DFT results

formula & space group & system & theory & remark & result & measured \\
\hline
Pd-Au-Ga compound Pd2AuGa2 & P4/mbm, tetragonal & (100) facet, 3.6 Å film & HSE06 & - & work function Φ 4.30 eV & - \\
Ta-Ir-Al compound Ta2IrAl3 & P6_3/mmc, hexagonal & neutral antisite Ir on the Ta sublattice, 36-atom cell, from the pure elements & PBEsol & - & formation energy E_f 0.19 eV & - \\
BaSr5N3H3 & P31m & - & PBEsol & - & relative permittivity εr (electronic contribution, averaged over directions) 6.550; directionally averaged long-wavelength refractive index 2.559 & - \\
HgBa2O2Br2 & C2/m, monoclinic & substitutional Te impurity at the Br site, 1 in 8 & PBEsol & - & substitutional energy 2.91 eV & - \\
BaZnSe2 & P42/m & (101) surface, 12.8 Å film & LDA & - & calculated Eg^dir 2.155 eV & - \\
TiVPtSe6 (titanium vanadium platinum selenide) & Cm, monoclinic & - & rVV10 & - & V/N 22.2 Å³/atom & - \\
YPdZn4 & F-43m & Ta substituting for Y, 1 in 4 & LDA & - & average DOS within approximately ±0.4 eV of the Fermi level 0.457 states/eV per atom & - \\
Mg3Cd2ZnTe6 (magnesium cadmium zinc telluride) & P-4m2, tetragonal & substitutional As impurity at the Te site (site 2 of 3), 1 in 24 & LDA & doubtful: the moment doesn't fit the electron count, so bands are partly filled on this k-mesh & total spin moment ms of the cell 0.632 μB; largest local magnetic moment (spin contribution) 0.224 μB & - \\
Mn2LaGeSi & I4mm, tetragonal & substitutional Cr impurity at the Mn site, 1 in 10 & PBEsol & - & average DOS within approximately ±0.4 eV of the Fermi level 0.743 states/eV per atom; spin polarization P close to the Fermi level -18.01 %; total spin moment ms of the cell 17.36 μB; largest local magnetic moment (spin contribution) 1.916 μB & - \\
SnPb5S5Se & P3m1, trigonal & substitutional Bi impurity at the Sn site, 1 in 4 & SevenNet-0 (machine-learned potential) & - & substitutional energy 0.18 eV & - \\
Ba2Nb5O9 (barium niobium oxide) & P4/mmm, tetragonal & substitutional W impurity at the Nb site (5-fold site), 1 in 10 & r2SCAN+SOC & doubtful & average DOS within approximately ±0.4 eV of the Fermi level 0.203 states/eV per atom & - \\
YbPb & P4/mmm & (110) surface, 7.5 Å film & r2SCAN & - & surface energy γ 0.63 J/m2 & - \\
CdZn2Te3 (cadmium zinc telluride) & Cmc2_1, orthorhombic & (100) facet, 19.7 Å film & r2SCAN & - & ionisation energy 5.50 eV & - \\
NpSe3 & P21/m & sheet, 2 layers & rVV10 & - & average DOS within approximately ±0.2 eV of the Fermi level 0.698 states/eV per atom; spin polarization P close to the Fermi level 99.99 %; largest local magnetic moment (spin contribution) 3.125 μB & - \\
SnTiSrBaO6 & F-43m, cubic & - & WC & doubtful: the cell and its end members may not have kept one structure & mixing energy relative to Ba2TiSnO6 and Sr2TiSnO6 in the Fm-3m structure 4.742 meV per atom & - \\
Sr2ZnPBi & P2_1/m, monoclinic & - & PBEsol+D3(BJ) & doubtful: it includes the strain energy of another functional's geometry & enthalpy of formation -0.80 eV atom⁻¹ & - \\
Zn8S3Se3Te2 & P3m1 & neutral S vacancy (site 2 of 3), 48-atom cell, from the pure elements & PBEsol & - & formation energy E_f 3.83 eV & - \\
ordered MoGe0.75Si1.25 & P4mm, tetragonal & neutral Si-site vacancy (site 5 of 5), 48-atom cell, from the pure elements & MACE-MPA-0 (machine-learned potential) & - & formation energy E_f 2.62 eV & - \\
Rh-Co compound Rh4Co & R-3m, rhombohedral & (10-11) facet, 9.2 Å film & r2SCAN & doubtful & surface energy γ 2.48 J/m2 & - \\
Cr-Pt compound CrPt5 & - & thin film exposing the (010) face, about 12 Å thick, with Ni for the outermost Pt & PBEsol & - & net magnetic moment μ 0.25 μB/atom & - \\
Ti-Ni-Al compound TiNi2Al5 & I4/mmm, tetragonal & - & r2SCAN+rVV10 & - & average DOS within approximately ±0.4 eV of the Fermi level 0.303 states/eV per atom & - \\
Au-Ag-In compound Au4Ag3In2 & C2/m, monoclinic & (100) facet, 8.8 Å film & PBEsol & - & work function Φ 4.33 eV & - \\
FeRuP2 (iron ruthenium phosphide) & C2, monoclinic & - & PBEsol & - & average DOS within approximately ±0.4 eV of the Fermi level 0.592 states/eV per atom; GH 61.39 GPa; VRH Young's modulus 168.5 GPa; mixing energy relative to RuP and FeP in the Immm structure 51.03 meV per atom; Poisson's ratio νH in the Hill approximation 0.372; polycrystalline longitudinal sound velocity 6.417 km s⁻¹ & - \\
Zr-Au-In compound ZrAuIn & P-62m, hexagonal & (10-10) facet, 12.4 Å film & PBEsol & - & average DOS within approximately ±0.2 eV of the Fermi level 0.824 states/eV per atom & - \\
Al4GaP4As & Imm2, orthorhombic & (010) facet, 9.7 Å film & r2SCAN & - & surface energy γ 1.02 J/m2 & - \\
Co-Pd-Ni compound Co2PdNi2 & R-3m, rhombohedral & (10-11) facet, 6.6 Å film & TM & - & net magnetic moment μ 1.08 μB/atom & - \\
Mg-Rh-In compound MgRh3In2 & P4/mmm, tetragonal & (110) facet, 9.0 Å film & r2SCAN & - & surface energy γ 1.54 J/m2 & - \\
Heusler TiPd2Al & Fm-3m & (110) surface, 10.9 Å film & r2SCAN & - & average DOS within approximately ±0.2 eV of the Fermi level 0.697 states/eV per atom & - \\
ordered CdS0.5Te0.5 & Pmc2_1, orthorhombic & (010) facet, 22.5 Å film & PBEsol & - & surface energy γ 0.27 J/m2 & - \\
CaPdSi (calcium palladium silicide) & P2_1/c, monoclinic & substitutional Co impurity at the Pd site, 1 in 8 & BEEF-vdW & doubtful: it includes the strain energy of another functional's geometry & substitutional energy 1.12 eV & - \\
CuScOS & R-3m, rhombohedral & - & PBEsol & - & elastic-constant Debye temperature TD 485.3 K & - \\
chalcopyrite InAgTe2 & - & substitutional Mo impurity at the Ag site, 1 in 8 & HSE06 & - & calculated largest energy gap near the Fermi level 0.410 eV; calculated ε(lowest unoccupied) − ε(highest occupied) 0.000 eV & undoped InAgTe2 (I-42d): band gap 0.95 eV (photoconductivity) \\